First-principles data

compound	symmetry	system	experimental value	method	remark	result
Mg5In	R32	on the lattice of Mg5Au	-	PW91	doubtful	DOS within ~0.2 eV of E$_F$ 0.395 states/eV per atom
trigonal TiNb$_2$CN$_2$	P3m1	uniaxially strained by -1.2% along [11$\bar{2}$0]	-	DFT-r2SCAN	-	DOS within ~0.2 eV of E$_F$ 0.432 states/eV per atom; elastic strain energy 1.455 meV per atom; longitudinal stress in uniaxial tension (+) or compression (−) -4.047 GPa
TiWRu2	Pmma	-	-	DFT (LDA)	-	DOS within ~0.2 eV of E$_F$ 0.605 states/eV per atom
Ta3NbC4	C2/m	-0.8% uniaxial strain along [010]	-	DFT-PBEsol	-	DOS within ~0.2 eV of E$_F$ 0.334 states/eV per atom; elastic strain energy 1.250 meV per atom; longitudinal stress in uniaxial tension (+) or compression (−) -4.262 GPa
perovskite Ti$_3$AlC	-	-	-	AM05	-	DOS within ~0.2 eV of E$_F$ 0.598 states/eV per atom
Sr2TiRuO6	I4/m	-	-	PBE+U	-	DOS within ~0.2 eV of E$_F$ 0.587 states/eV per atom
Ni	-	-	ordered moment = 0.6 μB (for Ni, reduced to saturation at 0 K)	WC	-	DOS within ~0.2 eV of E$_F$ 1.612 states/eV per atom; average Fermi velocity 2.929 10⁵ m/s; spin polarisation near the Fermi level -78.94 %; largest atomic spin magnetic moment 0.668 Bohr magnetons
rhombohedral V$_2$O$_3$	R$\bar{3}$m	-	-	DFT-PBE	-	DOS within ~0.2 eV of E$_F$ 0.465 states/eV per atom
alpha-Sn	-	P = 3 GPa	-	AM05	doubtful	DOS within ~0.2 eV of E$_F$ 0.056 states/eV per atom
TiNbAlC	P-3m1	-1.2% uniaxial strain along [1-100]	-	DFT-PBE	doubtful: the k-mesh, or the interpolation on it, may be too coarse	DOS within ~0.2 eV of E$_F$ 0.308 states/eV per atom
hexagonal WN	P6$_3$/mmc	-	-	LAK	-	DOS within ~0.2 eV of E$_F$ 0.373 states/eV per atom; average Fermi velocity 8.480 10⁵ m/s
cubic AlAgO$_3$	Pm$\bar{3}$m	-	-	PW91	-	DOS within ~0.2 eV of E$_F$ 0.240 states/eV per atom
Ag	Fm-3m	-	-	SCAN	-	DOS within ~0.2 eV of E$_F$ 0.264 states/eV per atom; average Fermi velocity 14.50 10⁵ m/s
Sn$_2$GeTe$_6$	-	nanosheet	-	DFT (LDA)	-	DOS within ~0.2 eV of E$_F$ 0.640 states/eV per atom; mean 2D Young's modulus 23.96 N/m
PdFe	P-6m2	-	PdFe (CuAu (L1_0) type, ordered, P4/mmm): ordered moment = 2.9 μB (for Fe, extrapolated to 0 K, neutron diffraction and magnetization)	DFT-PBE	-	DOS within ~0.2 eV of E$_F$ 0.878 states/eV per atom; average Fermi velocity 3.465 10⁵ m/s; spin polarisation near the Fermi level -68.36 %; largest atomic spin magnetic moment 2.816 Bohr magnetons
beta-NiAl	-	biaxially strained by -1.5% in the (111) plane	-	DFT-PBE	-	DOS within ~0.2 eV of E$_F$ 0.413 states/eV per atom; average Fermi velocity 7.047 10⁵ m/s; elastic strain energy 6.576 meV per atom; average in-plane stress (tensile positive) -5.821 GPa
orthorhombic InBNSb	Pmm2	-	-	DFT-PBE	-	DOS within ~0.2 eV of E$_F$ 0.250 states/eV per atom; average Fermi velocity 7.381 10⁵ m/s
HfTiNb2C2N2	P3m1	-	-	DFT-r2SCAN	-	DOS within ~0.2 eV of E$_F$ 0.203 states/eV per atom
monoclinic Ga$_4$SeTe$_5$	Cm	P = 4 GPa	-	vdW-DF2	-	DOS within ~0.2 eV of E$_F$ 0.344 states/eV per atom
monoclinic Ni$_4$SiGe$_3$	Pm	P = 6 GPa	-	PW91	-	DOS within ~0.2 eV of E$_F$ 0.278 states/eV per atom
tetragonal HfNi$_2$Si$_2$	I4/mmm	-	-	DFT-PBE	-	DOS within ~0.2 eV of E$_F$ 0.524 states/eV per atom; direction-averaged Drude plasma frequency 5.295 eV; unscreened plasma energy in the basal plane 4.639 eV; c-axis unscreened plasma energy 6.408 eV; direction-averaged resistivity scaling figure of merit (ρ$_{0λ}$) 9.901 10⁻¹⁶ Ω m²; in-plane ρλ product 11.92 10⁻¹⁶ Ω m²
monoclinic Hf$_4$PtZn	C2/m	with the lattice vectors of Hf$_4$PtCd	-	TPSS	-	DOS within ~0.2 eV of E$_F$ 0.643 states/eV per atom
orthorhombic W$_3$Mo$_2$	Fmmm	biaxially strained by -3% in the (001) plane	-	DFT-PBEsol	-	DOS within ~0.2 eV of E$_F$ 0.529 states/eV per atom; average in-plane stress (tensile positive) -18.47 GPa
rhombohedral CdZnTe$_2$	R$\bar{3}$m	-	-	DFT (LDA)	-	DOS within ~0.2 eV of E$_F$ 0.469 states/eV per atom; average Fermi velocity 5.915 10⁵ m/s